Calculated properties

When Sb8Te9 (space group R-3m) is calculated with r2SCAN+rVV10 (remark: without LO-TO splitting), the top optical phonon is 179 cm⁻¹.

We ran DFT-r2SCAN on TbGa6 (space group P4/nbm) (remark: has imaginary modes; without LO-TO splitting) and found that its top optical phonon is 266 cm⁻¹.

When Ni31Si12 (space group P321) is calculated with DFT-r2SCAN (remark: has imaginary modes; without LO-TO splitting), the top optical phonon is 422 cm⁻¹.

When ordered Mg0.5Zn0.5Te (space group R3m) is calculated with r2SCAN+rVV10 (remark: without LO-TO splitting), the top optical phonon is 270 cm⁻¹.

When CdGe2O5 (space group P-1) is calculated with DFT-r2SCAN (remark: without LO-TO splitting), the top optical phonon is 869 cm⁻¹.

When cobaltous sulfate (CoSO4) (space group Cmcm) is calculated with r2SCAN+U (remark: without LO-TO splitting), the top optical phonon is 1233 cm⁻¹.

We ran r2SCAN+rVV10 on SrYAgTe2Se (space group Cmcm) (remark: without LO-TO splitting) and found that its top optical phonon is 175 cm⁻¹.

We ran DFT-r2SCAN on ZrTeO5 (space group C2/c) (remark: without LO-TO splitting) and found that its top optical phonon is 886 cm⁻¹.

When CuScZrS4 (space group Imma) is calculated with DFT-r2SCAN (remark: without LO-TO splitting), the top optical phonon is 370 cm⁻¹.

We ran r2SCAN+U on MnFe2F6 (space group P42/mnm) (remark: without LO-TO splitting) and found that its top optical phonon is 494 cm⁻¹.

When Na2Li2B2O5 (space group Cmcm) is calculated with DFT-r2SCAN (remark: without LO-TO splitting), the top optical phonon is 1384 cm⁻¹.

When Ga4SnSb2Se (space group I-42m) is calculated with r2SCAN+rVV10 (remark: without LO-TO splitting), the top optical phonon is 237 cm⁻¹.

When CuZn2SbSe4 (space group I-42m) is calculated with r2SCAN+rVV10 (remark: has imaginary modes; without LO-TO splitting), the top optical phonon is 212 cm⁻¹.

We ran r2SCAN+rVV10 on Ca2SiSe4 (space group Pnma) (remark: without LO-TO splitting) and found that its top optical phonon is 445 cm⁻¹.

When CaLaBiFeO6 (space group Pc) is calculated with r2SCAN+U (remark: without LO-TO splitting), the top optical phonon is 577 cm⁻¹.

We ran DFT-r2SCAN on ordered ZnTe0.5S0.5 (space group P-4m2) (remark: without LO-TO splitting) and found that its top optical phonon is 263 cm⁻¹.

We ran DFT-r2SCAN on Zr2ON2 (space group I4/mmm) (remark: without LO-TO splitting) and found that its top optical phonon is 753 cm⁻¹.

When sodium lithium tetraborate (NaLiB4O7) (space group Fdd2) is calculated with DFT-r2SCAN (remark: without LO-TO splitting), the top optical phonon is 1504 cm⁻¹.

We ran DFT-r2SCAN on Hf6ON (space group R-3) (remark: without LO-TO splitting) and found that its top optical phonon is 534 cm⁻¹.

We ran r2SCAN+rVV10 on silver(I) tellurite (Ag2TeO3) (space group C2/m) (remark: has imaginary modes; without LO-TO splitting) and found that its top optical phonon is 730 cm⁻¹.

When Ba2Pt (space group R-3m) is calculated with r2SCAN+rVV10 (remark: without LO-TO splitting), the top optical phonon is 105 cm⁻¹.

We ran DFT-r2SCAN on ZrFeRhAl (space group F-43m) (remark: without LO-TO splitting) and found that its top optical phonon is 291 cm⁻¹.

When MnSc2TiO6 (space group R3) is calculated with r2SCAN+U (remark: without LO-TO splitting), the top optical phonon is 667 cm⁻¹.

We ran DFT-r2SCAN on In2Ti2O7 (space group C2/m) (remark: without LO-TO splitting) and found that its top optical phonon is 881 cm⁻¹.

We ran DFT-r2SCAN on Y4O4S3 (space group Amm2) (remark: without LO-TO splitting) and found that its top optical phonon is 564 cm⁻¹.

When double perovskite La2MgRhO6 is calculated with DFT-r2SCAN (remark: without LO-TO splitting), the top optical phonon is 675 cm⁻¹.

We ran r2SCAN+rVV10 on ordered CdTe0.8Se0.2 (space group P3m1) (remark: without LO-TO splitting) and found that its top optical phonon is 192 cm⁻¹.

When Ca3Al2P4 (space group Pnnm) is calculated with DFT-r2SCAN (remark: without LO-TO splitting), the top optical phonon is 447 cm⁻¹.

We ran DFT-r2SCAN on Mn6Si2B (space group P-62m) (remark: without LO-TO splitting) and found that its top optical phonon is 590 cm⁻¹.

We ran DFT-r2SCAN on BaTiSeS2 (space group C2221) (remark: has imaginary modes; without LO-TO splitting) and found that its top optical phonon is 441 cm⁻¹.

We ran DFT-r2SCAN on SnF3 (space group Fm-3m) (remark: has imaginary modes; without LO-TO splitting) and found that its top optical phonon is 566 cm⁻¹.

As measured, ScVO4 (I41/a) has a highest zone-centre phonon of 826.1 cm⁻¹ (powder, Raman). When scandium orthovanadate (ScVO4) (space group P2/c) is calculated with DFT-r2SCAN (remark: without LO-TO splitting), the top optical phonon is 864 cm⁻¹.